Simulation summary

* AlYCaGeO6 in P2_1: DFT-r2SCAN computed band gap 5.19 eV
* ordered CdSiSb0.5As1.5 in Pc: DFT-HSE06 computed band gap 1.40 eV
* NaGdHg30Se8S24 in Cm: r2SCAN+rVV10 computed band gap 0.10 eV
* Al2Ca3As4 in Pnnm: DFT-HSE06 computed band gap 1.41 eV
* Zn3Ge5Re4O6N10 in R3m: DD-r2SCANH with spin-orbit coupling computed band gap 2.73 eV
* GeSi8 in P2_1/m: DFT-HSE06 computed band gap 1.21 eV
* CsVF6 in R-3: DFT-HSE06 computed band gap 5.20 eV
* Ru6Li7O18 in C2/m: DFT-r2SCAN computed band gap 0.81 eV
* NiCuH in P4/mmm: DFT-HSE06 computed band gap 0.00 eV
* TaCuO3 in Pnma: r2SCANh computed band gap 1.76 eV [lab value: TaCuO3 (R-3c): band gap = 2.23 eV (powder, diffuse reflectance)]
* BaZrN2 in Pna21: DD-RSH-CAM with spin-orbit coupling computed band gap 3.40 eV [lab value: BaZrN2 (P4/nmm): band gap = 1.97 eV (polycrystal, optical absorption edge)]
* CuS in Pbca: r2SCAN+rVV10 computed band gap 0.71 eV